Computed values

Crystal; Space group; System; Functional; Remark; top zone-centre optical mode [cm-1]; experimental value
orthorhombic titanium orthosilicate; Cmmm; biaxial ε∥ = +1.6%, (010) plane; LDA; without LO-TO splitting; 849; -
monoclinic AlGa₂InO₆; Cm; -; MACE-MPA-0 (machine-learned potential); without LO-TO splitting; 754; -
tetragonal nickel monoxide; P4₂/mmc; uniaxially strained by +1% along [100]; r²SCAN; without LO-TO splitting; 705; unstrained NiO (R-3m): highest zone-centre phonon = 398.6 cm⁻¹ (295 K, infrared reflectivity)
tetragonal Hg₂SSe; P4/mmm; -; GGA-PBEsol; without LO-TO splitting; 193; -
A15 Mo3Os; Pm-3n; +2.4% biaxial strain in the (001) plane; GGA-PBEsol; without LO-TO splitting; 276; -
trigonal SSeZn₂; P3m1; biaxial ε∥ = -1%, (0001) plane; LDA; without LO-TO splitting; 326; -
hexagonal CdPbSi; P6₃/mmc; -; PET-MAD-S 1.6 (machine-learned potential); without LO-TO splitting; 170; -
Ga4Se3S; P3m1; -; PBEsol+D3(BJ); without LO-TO splitting; 342; Ga4Se3S (alloy, P-6m2): highest zone-centre phonon = 324.9 cm⁻¹ (300 K, Raman scattering)
tetragonal Al₂O₆SrZr; P4/mmm; -; SevenNet-l3i5 (machine-learned potential); without LO-TO splitting; 873; -
AgI; F-43m; -3% biaxial strain in the (001) plane; GGA-PBE; without LO-TO splitting; 99; AgI (P63mc): highest zone-centre phonon = 112 cm⁻¹ (nanostructure, Raman scattering)
orthorhombic PbSi₇; Amm2; -; GGA-PBEsol; without LO-TO splitting; 485; -
rhombohedral CdO₂Zn; R3m; at 4 gigapascals; GGA-PBEsol; without LO-TO splitting; 567; -
hcp titanium; -; biaxial ε∥ = +0.8%, (0001) plane; GGA-PBEsol; without LO-TO splitting; 202; -
cubic calcium titanium oxide; Pm-3m; at 8 gigapascals; rigid-ion Morse (force field); without LO-TO splitting; 804; -
BO2N; -; sheet, -0.5% uniaxial strain in its plane, at right angles to a shortest lattice vector; GGA-PBEsol; without LO-TO splitting; 1323; -
rhombohedral AlAsGaSb; R3m; -; GGA-PBE; without LO-TO splitting; 314; -